Computed values

crystal & symmetry & system & experimental value & method & remark & result \\
\hline
HfK2Cs2Se4 & C222 & - & - & DD-RSH-CAM & - & calculated smallest direct gap 4.575 eV \\
GaIn4B2P7 & Imm2 & - & - & mTASK & - & calculated band gap E_g 0.98 eV \\
AsH4Br & P4/nmm & in the unit cell of PH4Br & - & rev-vdW-DF2 & - & calculated band gap E_g 3.73 eV \\
WHfO5 & C2/m & - & - & HSE06@PBE & - & calculated smallest direct gap 3.994 eV \\
V2SiGe & Pmmm & - & - & r2SCAN meta-GGA & - & density ρ 6.246 g cm⁻³; average nearest-neighbour interatomic distance 2.497 angstrom; a-axis length 3.310 angstrom; unit cell dimension b 3.738 angstrom; c lattice constant 4.353 angstrom; mean distance d_avg of the 12 nearest atoms from the V site 2.700 angstrom \\
PtW8 & I4/mmm & under 8 GPa & - & optB88-vdW & - & DOS within ~0.2 eV of E_F 0.807 states/eV per atom \\
ordered InP0.5Sb0.5 & P-4m2 & - & - & HSE06 hybrid DFT & doubtful: it includes the strain energy of another functional's geometry & ΔE_f 0.16 eV/atom \\
C3H5NSe2 & P-1 & - & - & DFT-LDA & - & calculated smallest direct gap 2.471 eV \\
C3H7NO2Te & P212121 & - & - & r2SCAN+D3(BJ) & - & density ρ 2.453 g cm⁻³; average nearest-neighbour interatomic distance 1.194 angstrom; a-axis length 5.359 angstrom; unit cell dimension b 8.560 angstrom; c lattice constant 12.79 angstrom; average Te-site bond length (first coordination sphere) 1.682 angstrom \\
RuB & P-6m2 & under 6 GPa & - & SOGGA & - & DOS within ~0.2 eV of E_F 0.255 states/eV per atom; mean Fermi velocity ⟨v_F⟩ 6.993 10⁵ m/s \\
AlSe & - & 2D form, in-plane strain: +2%, biaxial & - & DFT-LDA & - & VBM depth below vacuum 5.97 eV \\
Ir4Mn & R-3m & - & - & MACE-MPA-0 (machine-learned potential) & not the ground state & compression modulus 303 GPa \\
In2SnSe4 & R3m & R3m ordered phase, 30% dissimilar pairs & - & rev-vdW-DF2 & - & ΔE_f -0.48 eV/atom \\
Bi5InSr2 & Cmmm & - & - & DFT (PBEsol) & - & DOS within ~0.2 eV of E_F 0.641 states/eV per atom; ΔE relative to I4/mmm 6.50 meV/atom \\
cubic perovskite ZrPbO3 & - & - & - & HSE06 hybrid DFT & - & calculated smallest direct gap 3.502 eV; median ħω of optical transitions 7.050 eV \\
Sc5AsTe4 & Immm & - & - & DFT (PBEsol) & - & elastic Debye temperature θ_D 281.3 K \\
Au2Pd & Cmcm & - & - & r2SCAN meta-GGA & - & density ρ 16.64 g cm⁻³; average nearest-neighbour interatomic distance 2.845 angstrom; a-axis length 4.044 angstrom; unit cell dimension b 12.14 angstrom; c lattice constant 4.069 angstrom \\
K2CsAsO4 & I-42m & +0.5% [110] uniaxial strain & - & MACE-MPA-0 (machine-learned potential) & - & volume per atom 21.4 Å³/atom \\
XeF4 & I4/m & under 4 GPa & - & HSE06+D3(BJ) & - & calculated smallest direct gap 5.019 eV; hole effective mass (harmonic mean over directions) 2.204 m0 \\
V2La & P6/mmm & - & - & r2SCAN meta-GGA & not the ground state; doubtful & ΔE_f 0.82 eV/atom \\
Al6CuNiIr2 & Amm2 & under 5 GPa & - & WC & - & DOS within ~0.2 eV of E_F 0.329 states/eV per atom \\
Ni8Co2Ir & C2/m & -3% [010] uniaxial strain & - & DFT (PBEsol) & - & longest Ni–neighbour distance in the first coordination sphere 2.597 angstrom; mean transverse normal strain 1.194 % \\
TiHfSiGe & P21/m & - & - & CHGNet 0.3.0 (machine-learned potential) & - & volume per atom 16.7 Å³/atom \\
Cu4Ti3 & I4/mmm & - & volume 13.86 Å³/atom (diffraction) & PET-OMat-S (machine-learned potential) & - & volume per atom 14.0 Å³/atom \\
InNiZrLi & P4222 & - & - & HISS+SOC & doubtful: it includes the strain energy of another functional's geometry & energy relative to the ordered F-43m structure 286.5 meV/atom \\
Ac2ZnO4 & I4/mmm & +1% (001) biaxial strain & - & r2SCAN meta-GGA & - & hole effective mass (harmonic mean over directions) 0.711 m0; strain energy E_s 2.088 meV/atom; avg. in-plane stress (+ = tension) 2.325 GPa \\
SnNiPd2 & P4/nmm & - & - & PET-OMat-S (machine-learned potential) & - & compression modulus 151 GPa \\
CoMoTaTi & Imm2 & - & - & PBEsol+DMFT & - & calculated band gap E_g 0.00 eV \\
GaCo2Ir2Fe2Si & P-4m2 & - & - & DFT-LDA & - & compression modulus 252 GPa \\
CsPo & Pbam & +3% (001) biaxial strain & - & r2SCAN meta-GGA & - & volume per atom 50.6 Å³/atom \\
Ir2ScHf & P42/mmc & - & - & DFT-LDA & - & DOS within ~0.4 eV of E_F 0.701 states/eV per atom \\
CuPt5P & P4/mmm & +0.75% (001) biaxial strain & - & PET-MAD-S 1.6 (machine-learned potential) & - & volume per atom 14.9 Å³/atom \\